Computed values

According to PET-MAD-S 1.6 (machine-learned potential), Pb₃SnSe₄ (space group R3̄m, no. 166) has an average volume per atom of 29.1 Å^3/atom. According to HSE, EuGe2-type barium disilicide has an average volume per atom of 25.4 Å^3/atom. Experimentally, it has a volume of 25.20 Å³/atom (diffraction). At the HSE level, In4BAs3Sb2 (space group Cm) shows an average DOS within approximately ±0.2 eV of the Fermi level of 0.036 states/eV per atom. At the r²SCAN level, Nb₃MoRu₂ (space group Cmmm, no. 65) (-1.5% biaxial strain in the (001) plane) shows a softest optical mode frequency at q = 0 (negative if unstable) of 123.4 cm⁻¹. According to PET-OMAD-S (machine-learned potential), NaRb2TlF6 (space group R-3) (-0.75% biaxial strain in the (0001) plane) has a ΔE vs. the undeformed cell of 0.348 meV per atom and a mean in-plane normal stress in the tension-positive convention of -0.429 GPa. At the PET-OMat-S (machine-learned potential) level, Sc₃RhZn₂ (space group P4/mmm, no. 123) (remark: without LO-TO splitting) shows an ω_max(Γ) of 261 cm⁻¹. According to CAM-B3LYP+SOC, ordered AlP₀.₂₅As₀.₂₅Sb₀.₅ (space group R3m, no. 160) (+1.2% shear strain between [1-100] and [11-20]) has a calculated Eg of 3.60 eV. At the r²SCAN level, lanthanum tungsten nitride (LaWN₃) (space group Cmcm, no. 63) shows a mass density of 7.909 g cm⁻³, a mean distance to the closest neighbouring atom of 1.982 angstrom, a lattice parameter a of 3.527 angstrom, a lattice constant b of 13.75 angstrom, a c-axis lattice parameter of 6.317 angstrom and a mean La–neighbor distance (7 nearest neighbors) of 2.561 angstrom. At the SevenNet-l3i5 (machine-learned potential) level, CsRb₂ScP₂O₈ (space group P3̄m1, no. 164) shows a Hill-averaged shear modulus GH of 29.18 GPa, an E_VRH of 74.96 GPa, a C11 of 137.5 GPa, a C12 of 44.07 GPa, a C13 of 36.34 GPa and a C33 of 59.70 GPa. At the GGA-PBEsol level, V₅Ga (space group P2/m, no. 10) shows an average DOS within approximately ±0.4 eV of the Fermi level of 1.050 states/eV per atom and a frequency of the highest optical mode at Γ in the computed cell of 318.0 cm⁻¹. At the BLYP level, Zr₂AlN (space group R3̄m, no. 166) (on the lattice of Ti2AlN) shows an average DOS within approximately ±0.2 eV of the Fermi level of 0.312 states/eV per atom and a Fermi velocity averaged over the Fermi surface of 5.068 10⁵ m/s. According to LDA, LaCu₂Zn₂ (space group I4/mmm, no. 139) (+2% biaxial strain in the (110) plane) has an average DOS within approximately ±0.2 eV of the Fermi level of 0.638 states/eV per atom. According to r²SCAN, La₂Rh₃Ge (space group R3̄m, no. 166) has an average DOS within approximately ±0.2 eV of the Fermi level of 0.471 states/eV per atom, an isotropically averaged Drude plasma energy of 4.431 eV, a basal-plane Drude plasma energy ħω_p of 3.966 eV, a c-axis Drude plasma frequency of 5.238 eV, a directionally averaged resistivity–mean free path product of 14.10 10⁻¹⁶ Ω m² and a basal-plane ρλ of 16.71 10⁻¹⁶ Ω m². At the LDA level, Ga₂GeTe (space group I4̄2d, no. 122) shows a bulk modulus of 56 GPa. According to HSE, VCuPd₂ (space group I4̄m2, no. 119) has a calculated Eg of 0.00 eV. According to HSE, ordered Ca₂Ta₀.₅Nb₀.₅N₃ (space group C2, no. 5) has a calculated Eg of 2.17 eV. According to LDA, dicalcium cuprate (Ca₂CuO₃) (space group Immm, no. 71) has an average volume per atom of 12.0 Å^3/atom. In experiments on it, the volume is 12.56 Å³/atom (diffraction). According to HSE, ZrTa₂Rh₉ (space group P3̄m1, no. 164) (+2% uniaxial strain along [11-20]) has an average volume per atom of 14.6 Å^3/atom. According to GGA-PBEsol, NaAgHgGeSSe₃ (space group P1, no. 1) (-1% biaxial strain in the (010) plane) has an average volume per atom of 25.6 Å^3/atom. According to HSE, thortveitite (scandium disilicate) (space group C2/m, no. 12) (-1.2% biaxial strain in the (001) plane) has a calculated smallest valence-to-conduction band gap at the same k-point of 6.631 eV. According to MACE-MPA-0 (machine-learned potential), ZrRuRh2B (space group P4/mmm) (remark: without LO-TO splitting) has an ω_max(Γ) of 578 cm⁻¹. According to LDA, PdPtNi2 (space group P4/mmm) has an average DOS within approximately ±0.2 eV of the Fermi level of 1.821 states/eV per atom, a Fermi velocity averaged over the Fermi surface of 2.498 10⁵ m/s, a spin polarisation near the Fermi level of -33.98 % and a largest local magnetic moment (spin contribution) of 0.503 μB. According to r²SCAN+D3(BJ), Y₂H₂SeS₃ (space group Pm, no. 6) (-1.5% uniaxial strain along [010]) has a ΔE vs. the undeformed cell of 1.219 meV per atom and an applied uniaxial stress (σ > 0 for tension) of -1.202 GPa. According to r²SCAN, Mg₂CuN₂ (space group C2/m, no. 12) has a mass density of 3.702 g cm⁻³, a mean distance to the closest neighbouring atom of 1.942 angstrom, a lattice parameter a of 10.61 angstrom, a lattice constant b of 4.005 angstrom, a c-axis lattice parameter of 6.996 angstrom and a conventional unit cell angle β of 122.2 deg. At the SevenNet-0 (machine-learned potential) level, ordered Mg₀.₂₅Cd₀.₂₅Zn₀.₅S (space group P4̄2m, no. 111) shows an average volume per atom of 22.4 Å^3/atom. According to PET-OMat-S (machine-learned potential), Ti6CuRu2Zn3 (space group Cmmm) has a bulk modulus of 138 GPa. According to GGA-PBEsol, In₄AlPN₄ (space group Imm2, no. 44) has a calculated Eg of 0.00 eV. According to GGA-PBEsol, BaB2SnO6 (space group R-3) (-0.5% biaxial strain in the (0001) plane) has a static relative permittivity of 10.9. As measured, unstrained BaB2SnO6 (dolomite type, R-3) has a static permittivity of 8.5 (ceramic, at 1 MHz). At the r²SCANh level, BeHg3S4 (space group I-42m) shows an average volume per atom of 22.3 Å^3/atom. At the GGA-PBEsol level, magnesium fluorosilicate (MgSiF₆) (space group R3̄, no. 148) shows a softest optical mode frequency at q = 0 (negative if unstable) of 81.74 cm⁻¹, a mean clamped-ion dielectric constant of 1.937, a directionally averaged long-wavelength refractive index of 1.392 and an optical anisotropy Δn (ne − no) of 0.001. At the r²SCAN level, La2Ni8SiGe (space group Immm) shows a heat of formation of -0.46 eV per atom. At the GGA-PBEsol level, Rb₂CrH₅ (space group P4/mmm, no. 123) (remark: not the ground state) shows an average volume per atom of 17.5 Å^3/atom.